DFT results

At the r2SCAN level, tetragonal Al6Rh4TiTa in I4/mmm shows a density of states within about 0.4 eV of the Fermi level of 0.334 states/eV per atom, a highest zone-centre vibration of the computed cell of 400.4 cm⁻¹ and an energy of mixing from TiRh2Al3 and TaRh2Al3 in the P4/mmm structure of -9.867 meV/atom.

At the r2SCAN+D3(BJ) level, orthorhombic SnCuO3 in Pmma shows a density of states within about 0.4 eV of the Fermi level of 0.219 states/eV per atom, a spin polarisation near the Fermi level of -93.58 % and a largest spin moment on one atom of 0.697 μB.

Experiment gives unstrained MnPt (P4/mmm) an ordered moment of 4.3 μB (powder, for Mn, 295 K, neutron diffraction). At the HSE06 level, CuAu-I-type MnPt (+1.6% strain along [001], no Poisson relaxation) (remark: doubtful: the run may have ended in a false, metastable or unconverged electronic or spin state) shows a density of states within about 0.4 eV of the Fermi level of 0.255 states/eV per atom, a highest zone-centre vibration of the computed cell of 221.8 cm⁻¹ and a largest spin moment on one atom of 4.433 μB.

At the PBEsol level, LaCePt2In6 in Amm2 shows a density of states within about 0.4 eV of the Fermi level of 1.345 states/eV per atom, a spin polarisation near the Fermi level of 48.75 % and a largest spin moment on one atom of 0.702 μB.

According to HSE06, CrFe2ScN in P4/mmm (on the lattice of MoFe2ScN) has a density of states within about 0.4 eV of the Fermi level of 0.352 states/eV per atom, a spin polarisation near the Fermi level of -23.11 % and a largest spin moment on one atom of 3.004 μB.

At the r2SCAN+SOC level, WTi5C3N3 in P4mm shows a density of states within about 0.4 eV of the Fermi level of 0.304 states/eV per atom.

At the OFR2 level, SnIn4Te7 in P-3m1 (on the lattice of SnSb4Te7) shows a density of states within about 0.4 eV of the Fermi level of 0.346 states/eV per atom.

At the TM level, orthorhombic Rh6AlHf2Sc3 in Immm shows a density of states within about 0.4 eV of the Fermi level of 0.589 states/eV per atom.

At the PBEsol level, monoclinic AlInBSb3 in Cm shows a density of states within about 0.4 eV of the Fermi level of 0.135 states/eV per atom.

According to PBEsol, CaAuSb in Amm2 has a density of states within about 0.4 eV of the Fermi level of 0.326 states/eV per atom and a highest zone-centre vibration of the computed cell of 193.0 cm⁻¹.

According to r2SCAN, LiNi2Ge in Immm has a density of states within about 0.4 eV of the Fermi level of 0.576 states/eV per atom and a highest zone-centre vibration of the computed cell of 468.3 cm⁻¹.

According to PBEsol, Y4HfZrN6 in C2/m (-1.2% biaxial strain in the (001) plane) has a density of states within about 0.4 eV of the Fermi level of 0.185 states/eV per atom, an energy relative to the unstrained cell of 5.333 meV/atom and a mean in-plane stress, positive in tension of -5.464 GPa.

According to LDA, trigonal NbPt3Se2Te6 in P3m1 has a density of states within about 0.4 eV of the Fermi level of 0.523 states/eV per atom.

At the PBEsol level, orthorhombic Ir2SrGe2 in Fmmm shows a density of states within about 0.4 eV of the Fermi level of 0.291 states/eV per atom and a highest zone-centre vibration of the computed cell of 251.8 cm⁻¹.

According to HSE12, orthorhombic Ir9Cd2Mg in Imm2 has a density of states within about 0.4 eV of the Fermi level of 0.376 states/eV per atom and an energy of mixing from MgIr3 and CdIr3 in the Imm2 structure of -7.084 meV/atom.

According to TPSS, BaCaAs12 in Pm has a density of states within about 0.4 eV of the Fermi level of 0.323 states/eV per atom.

At the BEEF-vdW level, orthorhombic ZnAg2MgCa in F222 shows a density of states within about 0.4 eV of the Fermi level of 0.478 states/eV per atom.

At the PBEsol level, Ta2NbV3Mn6 in Cmmm (remark: doubtful: it relaxed to a cell whose proportions differ from the given one's by over 8%) shows a density of states within about 0.4 eV of the Fermi level of 0.500 states/eV per atom, a shear modulus (Hill average) of 108.7 GPa, a Young's modulus (Hill average) of 285.5 GPa, a highest zone-centre vibration of the computed cell of 348.3 cm⁻¹, an energy of mixing from NbVMn2 and TaVMn2 in the P4/mmm structure of 0.449 meV/atom and a Poisson's ratio (Hill average) of 0.313.

According to LDA, tetragonal GaIn5S8 in I-4 (uniaxially strained by -1% along [110]) has a density of states within about 0.4 eV of the Fermi level of 0.256 states/eV per atom.

According to r2SCAN+rVV10, trigonal SnWTa2Se8 in P3m1 has a density of states within about 0.4 eV of the Fermi level of 0.421 states/eV per atom.

According to r2SCAN, tetragonal GaIn3Sc4Sr4 in I4mm (uniaxially strained by -1% along [110]) has a density of states within about 0.4 eV of the Fermi level of 0.586 states/eV per atom, an energy relative to the unstrained cell of 0.626 meV/atom and a uniaxial stress, positive in tension of -0.614 GPa.

At the HSE06 level, VRuCoPt in Pmmm shows a density of states within about 0.4 eV of the Fermi level of 0.385 states/eV per atom and a highest zone-centre vibration of the computed cell of 293.8 cm⁻¹.

According to PBEsol, monoclinic Zn10PtPd in C2/m has a density of states within about 0.4 eV of the Fermi level of 0.243 states/eV per atom.

At the HSE12s level, monoclinic Zr5HfN2 in C2 shows a density of states within about 0.4 eV of the Fermi level of 0.409 states/eV per atom and an energy of mixing from Hf3N and Zr3N in the P6322 structure of -0.855 meV/atom.